First-principles data

cubic silver phosphate was studied in HSE06, where its theoretical minimum direct energy gap equals 1.91 eV and its theoretical E$_{g}$ (with SOC) equals 1.76 eV.
Eu$_{4}$CmO(BO$_{3}$)$_{3}$ (Cm) was studied in HSE06, where its theoretical minimum direct energy gap equals 1.76 eV.
Within HSE06, LiAgCeBr$_{6}$ (P-31c) is found to have a theoretical minimum direct energy gap of 2.01 eV and a theoretical E$_{g}$ (with SOC) of 1.90 eV.
Within GW (G0W0 from r²SCAN), barium aluminum tantalate (Fm-3m) is found to have a theoretical minimum direct energy gap of 5.72 eV, a Z(VBM) of 0.77, a renormalisation factor Z at the conduction-band minimum of 0.82, a theoretical E$_{g}$ (with SOC) of 5.62 eV and a theoretical E$_{g}$^dir (with SOC) of 5.62 eV.
RaThAs2 (R-3m) was studied in HSE06, where its theoretical minimum direct energy gap equals 0.97 eV, its theoretical E$_{g}$ (with SOC) equals 0.57 eV and its theoretical E$_{g}$^dir (with SOC) equals 0.70 eV.
Tl$_{6}$PbCl$_{8}$ (R-3) was studied in r²SCAN+rVV10, where its theoretical minimum direct energy gap equals 3.62 eV and its theoretical E$_{g}$ (with SOC) equals 3.14 eV.
Within HSE06, BaGePoO6 (P-6c2) is found to have a theoretical minimum direct energy gap of 3.25 eV, a theoretical E$_{g}$ (with SOC) of 3.02 eV and a theoretical E$_{g}$^dir (with SOC) of 3.28 eV.
In the lab, LaSF (P4/nmm) shows a band gap of 2.71 eV (powder, diffuse reflectance). In the lab, LaSF (tetragonal, PbFCl type, P4/nmm) shows an optical gap of 3.0 eV (diffuse reflectance). LaSF (P63/mmc) was studied in HSE06, where its theoretical minimum direct energy gap equals 2.92 eV and its theoretical E$_{g}$ (with SOC) equals 2.90 eV.
RbCdRuBr$_{6}$ (C2) was studied in HSE06, where its theoretical minimum direct energy gap equals 1.97 eV.
Within HSE06, BaAg$_{2}$NiF$_{6}$ (P2$_{1}$/c) is found to have a theoretical minimum direct energy gap of 4.02 eV.
Within HSE06, Fr$_{2}$KLuI$_{6}$ (Fm-3m) is found to have a theoretical minimum direct energy gap of 4.57 eV, a theoretical E$_{g}$ (with SOC) of 4.32 eV and a theoretical E$_{g}$^dir (with SOC) of 4.32 eV.
Within HSE06, RbZnInBr$_{4}$ (P2$_{1}$/m) is found to have a theoretical minimum direct energy gap of 4.24 eV and a theoretical E$_{g}$ (with SOC) of 3.94 eV.